DFT results

Crystal & Space group & System & Theory & Computed E$_{g}$^dir [eV] & lab value \\
\hline
antifluorite K$_{2}$O & - & - & DFT-HSE06 & 3.719 & - \\
antifluorite K$_{2}$Te & - & +1.8% shear, axes [001] and [110] & DFT-PBE & 2.161 & - \\
GaSe & - & sheet & DFT-HSE06 & 3.169 & - \\
tausonite (SrTiO$_{3}$) & - & +1.6% [110] uniaxial strain, lateral dimensions fixed & DFT-PBE & 2.122 & unstrained SrTiO3 (cubic perovskite, Pm-3m): smallest direct gap = 3.77 eV (single crystal, 300 K, spectroscopic ellipsometry) \\
rock-salt KBr & Fm$\bar{3}$m, #225 & external pressure of 3 GPa & GW (G0W0@PBE) & 7.344 & KBr (Fm-3m) at ambient pressure: band gap = 7.4 eV \\
HgGa$_{2}$S$_{4}$ & Ama2, #40 & +1.2% (001) biaxial strain & DFT-r2SCAN & 1.042 & unstrained HgGa2S4 (I-4): smallest direct gap = 2.84 eV \\
Hf$_{2}$ZrTiO$_{8}$ & P$\bar{4}$m2, #115 & - & SCAN & 2.736 & - \\
Pb3CdSe4 & C2/m & +3% biaxial strain in the (100) plane & PBE0@PBE & 2.039 & - \\